DFT results

- hexagonal LaCo4In4 (space group P6_3/mmc): DFT-PBE formation energy from the elements 0.05 eV/atom
- monoclinic TaNbSb2O10 (space group Pm): PET-OMAD-S (machine-learned potential) volume 13.8 Å³/atom
- orthorhombic InBN2 (space group Pmn2_1): MACE-MPA-0+D3(BJ) (machine-learned potential) volume 9.5 Å³/atom
- open-framework silicon (Si24): Stillinger-Weber (force field) K0 88 GPa [experimental value: bulk modulus = 91 GPa (powder, synchrotron X-ray diffraction in a diamond anvil cell)]
- ZnCo2Ge (space group Fm-3m): RPBE DOS within ~0.2 eV of EF 0.646 states/eV per atom, average Fermi velocity 2.945 10⁵ m/s, maximum site-projected spin moment 0.251 Bohr magnetons
- orthorhombic TaCrN2 (space group Pmm2): DFT-PBEsol formation energy from the elements -0.96 eV/atom
- FeIn2S4 (space group Fd-3m), +3.6% uniaxial strain along [001], other dimensions held: DFT-PBEsol DOS within ~0.4 eV of EF 0.388 states/eV per atom, spin polarization near the Fermi level -94.97 %, maximum site-projected spin moment 3.120 Bohr magnetons, elastic strain energy 8.997 meV per atom, tension-positive uniaxial stress 3.721 GPa
- WMoS4 (space group P-3m1): GFN1-xTB (tight binding) (remark: doubtful: it relaxed to a cell whose proportions differ from the given one's by over 8%) volume 17.3 Å³/atom
- tetragonal TaCu (space group P4/mmm): DFT-PBEsol volume 14.6 Å³/atom
- tetragonal SrPbTi2O6 (space group P4/mmm), (001) biaxial strain, ε = +2.25%: DFT-PBEsol calculated smallest valence-to-conduction band gap at the same k-point 1.956 eV
- orthorhombic Sc2InGa2N5 (space group Immm), under 6 GPa pressure: DFT-PBE calculated band gap 1.31 eV
- ScInGa2O6 (space group R3): SevenNet-0+D3(BJ) (machine-learned potential) (remark: without LO-TO splitting) maximum zone-center phonon frequency (no LO-TO splitting) 639 cm-1
- Sc2Sn2S5, 2D sheet: hybrid DFT (HSE06) ionization potential (IP) 5.85 eV
- Hf3TiN4 (space group Pm-3m), +2.4% uniaxial strain along [111]: DFT-PBEsol volume 11.0 Å³/atom
- rhombohedral Ti4Pt3NiGe4 (space group R3m), (0001) biaxial strain, ε = +3%: mBJ hole conductivity effective mass (directional harmonic mean) 0.752 m_0
- orthorhombic ordered Cd0.1Zn0.9 (space group Amm2), under 5 GPa pressure: DFT (r2SCAN) unit-cell edge length a 4.574 Å, lattice parameter b 2.693 Å, lattice parameter c 23.12 Å, density ρ 8.174 g/cm^3, average distance from each atom to its closest neighbor 2.617 Å, minimum distance from Cd to its nearest neighbors 2.693 Å
- trigonal lithium hexafluoromanganate(IV) (Li2MnF6) (space group P-3m1): HSE03 magnetic moment per atom 0.33 μB per atom
- A15 Mo3Al (space group Pm-3n): DFT-PBEsol volume 14.9 Å³/atom
- tetragonal ordered Ge0.5Si0.5C (space group P-4m2), (001) biaxial strain, ε = -1.5%: DFT-PBE static dielectric constant 10.7
- CoCu (space group C2/m): MEAM (force field) volume 11.6 Å³/atom
- orthorhombic Ru3Cu2NiAl6 (space group Cmmm), -2.4% axial strain in the [010] direction: rev-vdW-DF2 DOS within ~0.4 eV of EF 0.302 states/eV per atom
- GaAlN2 (space group R-3m): PET-MAD-S 1.6+D3(BJ) (machine-learned potential) formation energy from the elements -0.91 eV/atom
- Pt2NiCd (space group C2/m): DFT-PBE volume 15.4 Å³/atom
- tetragonal calcium ruthenium trioxide (CaRuO3) (space group I4/mcm): DFT (LDA) (remark: doubtful: it includes the strain energy of another functional's geometry) formation energy from the elements -2.11 eV/atom
- tetragonal ordered Mg0.5Zn0.5O (space group I-42d): rigid-ion Morse (force field) elastic constant C44 63.28 GPa
- cubic BAs (space group F-43m), +0.5% biaxial strain in the (001) plane: GW (G0W0 from PBE) calculated smallest valence-to-conduction band gap at the same k-point 3.980 eV [experimental value: unstrained BAs (zinc blende, F-43m): smallest direct gap = 4.12 eV (300 K, spectroscopic ellipsometry)]
- tetragonal Mn5Ni4Zn3O16 (space group P-4m2): PBE+U calculated band gap on the k-point mesh, which may exceed the true gap (0 if below 0.1 eV) 0.00 eV
- γ-TiCu (space group P4/nmm): WC DOS within ~0.2 eV of EF 0.622 states/eV per atom, average Fermi velocity 3.838 10⁵ m/s
- monoclinic Mg3Al2N4 (space group C2/c), (010) biaxial strain, ε = -0.75%: DFT-PBEsol unit-cell edge length a 9.786 Å, lattice parameter b 7.314 Å, lattice parameter c 5.389 Å, density ρ 3.150 g/cm^3, average distance from each atom to its closest neighbor 1.972 Å, minimum distance from N to its nearest neighbors 1.857 Å [experimental value: unstrained Mg3Al2N4 (hexagonal): density = 3.05 g/cm³]
- rhombohedral GaAl4P4As (space group R3m), under 8 GPa pressure: GFN1-xTB (tight binding) volume 19.7 Å³/atom
- cubic Al3Zn (space group Pm-3m): PET-OMat-S (machine-learned potential) minimum optical phonon frequency ω_min at the Γ point (imaginary modes negative) 121.0 cm-1
- Ga4TeSeS2, sheet: r2SCAN+D4 (remark: doubtful) ionization potential (IP) 5.54 eV